Simulation summary

MnO2V [R-3m, #166], (10-14)-oriented surface, slab: large by the study of adsorption in HSE06 (starting from r2SCAN's structures) => CO adsorption energy (HSE06) -1.01 eV
AsBr3Rb4 [P2_1, #4] by r2SCAN+rVV10 => average volume per atom 38.6 A^3/atom
Al2MgS4 [P4_122, #91] by hybrid DFT (HSE06) => calculated band gap Eg 3.43 eV; vs observed: Al2MgS4 (Pnma): band gap = 4.33 eV (single crystal, 13 K, optical absorption)
Mg2Ir5AlB2 [P4/mbm], neutral Mg vacancy, Mg-rich by DFT (r2SCAN) => formation energy E_f 3.31 eV
Sr3SiO [P63cm] by hybrid DFT (HSE06) => calculated band gap Eg 1.47 eV; vs observed: Sr3SiO (Pnma): band gap = 0.84 eV (powder, diffuse reflectance)
SrCa(O2)(OH)2 [P2/m] by DFT (r2SCAN) => average volume per atom 12.7 A^3/atom
O6SrV2 [Pnma, #62] by DFT (r2SCAN) => shear modulus of elasticity 45 GPa, Young modulus 116 GPa
Al9Co10Mn [I4/m, #87], (210)-oriented surface by PET-MAD, on structures that it relaxed and DFT didn't (remark: on (210), with the saddle 0.08 eV below the gas) => energy barrier for dissociating gaseous N2 on the surface from a machine learning force field (MLFF), with structures optimised by the same model 0.00 eV
FO2W [P4/mmm, #123] by DFT (r2SCAN) => total magnetic moment per atom 0.00 μ_B/atom
CoLa2O4 [I4/mmm, #139] by DFT (r2SCAN) => ΔEf -2.94 eV per atom
In3O4 [Fd-3m, #227] by DFT-PBEsol => shear modulus of elasticity 36 GPa, Young modulus 98 GPa
K3Zn6N5 [P63/mmc] by r2SCAN+rVV10 => total magnetic moment per atom 0.00 μ_B/atom